crystal, symmetry, system, method, result, experimental value
titanium monoselenide, P6₃/mmc, -, DFT-PBEsol, V/N 17 Å³/atom, volume 17.06 Å³/atom (diffraction)
Si5GeN8, Pm, "-2.4% biaxial strain in the (100) plane, other dimensions held", SevenNet-l3i5 (machine-learned potential), strain energy E_s 21.32 meV per atom; avg. in-plane stress (+ = tension) -13.63 GPa, -